First-principles data

crystal  space group  case  functional  remark  result  observed
InGaSeTe  Ima2  -  DFT-r2SCAN  -  formation energy from the elements -0.34 eV atom⁻¹  -
HgZn3S2Se2  Amm2  +2% biaxial strain in the (010) plane  WC  -  electron effective mass 0.08 mₑ  -
Fe2CoNiB2  Fmm2  +2.25% biaxial strain in the (001) plane, other dimensions held  DFT (LDA)  doubtful  N(E) within ~0.2 eV of EF 1.074 states/eV per atom; strain energy 13.06 meV atom⁻¹  -
cubic K2SnCl6  Fm-3m  -  DFT-HSE06  -  calculated direct band gap 3.773 eV  -
SrAl2Si2  P-3m1  -3% biaxial strain in the (0001) plane  PET-MAD-S 1.6 (machine-learned potential)  -  cell volume per atom 21.9 Å³ per atom  -
SnSeTe  -  isolated sheet  DFT-PBEsol  -  mean NN distance 2.846 Å; thickness between the outermost atoms 3.997 Å; a-axis length 3.665 Å; avg. NN distance at the Sn site (6 neighbors) 2.920 Å  -
Ti4Si3Ge  P2/m  -  DFT (LDA)  doubtful: it includes the strain energy of another functional's geometry  formation energy from the elements -0.58 eV atom⁻¹  -
InBNSb  Cm  at 1 GPa  DFT (LDA)  -  N(E) within ~0.2 eV of EF 0.307 states/eV per atom; Fermi velocity averaged over the Fermi surface 7.158 10⁵ m/s  -
W2Zn3Mg3N8  Pm  +3% (001) biaxial strain, out-of-plane dimension fixed  HSE06@PBE  -  calculated energy gap 3.93 eV  -
Ta2SrBaO6  Fm-3m  -  DFT-PBEsol  without LO-TO splitting  highest phonon wavenumber at q = 0 (without LO–TO splitting) 766 1/cm  -
ZrAl2PbO6  Imm2  -  HSE06@PBE  -  calculated energy gap 3.93 eV  -
Al3GaAs4  Amm2  ε = +3% along [100], all other strain components zero  r²SCAN+D3(BJ)-ATM  -  strain energy 8.885 meV atom⁻¹; σ (uniaxial, tension positive) 4.101 GPa  -
NbTaCN  P-6m2  -2% equibiaxial strain in (0001)  DFT (LDA)  -  N(E) within ~0.2 eV of EF 0.467 states/eV per atom  -
CaGa2Si2O8  P-3c1  -  DFT-PBE  -  electron effective mass 0.45 mₑ  -
K2IBr  P4/mmm  -  SevenNet-0 (machine-learned potential)  -  cell volume per atom 36.8 Å³ per atom  -
MoWSe4  P-6m2  -  HSE06@PBE  -  calculated energy gap 1.31 eV  Mo0.5W0.5Se2 (monolayer, P63/mmc): optical gap = 1.65 eV (monolayer, 12 K, photoluminescence)
HfNBr  -  isolated sheet  HSE06@PBE  -  calculated direct band gap 3.578 eV  -
Li4TaBiNb2O12  R3  +1.5% uniaxial strain along [0001]  DFT-PBEsol  -  strain averaged over the two transverse directions -0.417 %  -
SnTe  -  isolated sheet  DFT-PBEsol  -  ionization potential 3.94 eV  -
Fe2CaPbO6  P4/mmm  -  LAK  -  N(E) within ~0.2 eV of EF 0.106 states/eV per atom; spin polarization ratio near the Fermi energy 91.77 %; maximum spin magnetic moment on a single atom 3.523 μB  -
Al4YN5  Immm  -  DFT (LDA)  -  calculated energy gap 1.47 eV  -
Ni3Pd  Cmmm  -  revTPSS  -  magnetic moment 0.59 μB/atom  Ni0.75Pd0.25 (alloy, Fm-3m): saturation moment per atom = 0.59 μB
AlGa2ScO6  Cm  -  MACE-MPA-0+D3(BJ) (machine-learned potential)  without LO-TO splitting  highest phonon wavenumber at q = 0 (without LO–TO splitting) 737 1/cm  -
HgZnTe2  P-4m2  -1.5% uniaxial strain along [001]  PET-OMat-S (machine-learned potential)  -  lowest Γ-point phonon frequency excluding acoustic modes (imaginary reported as negative) 31.64 1/cm  -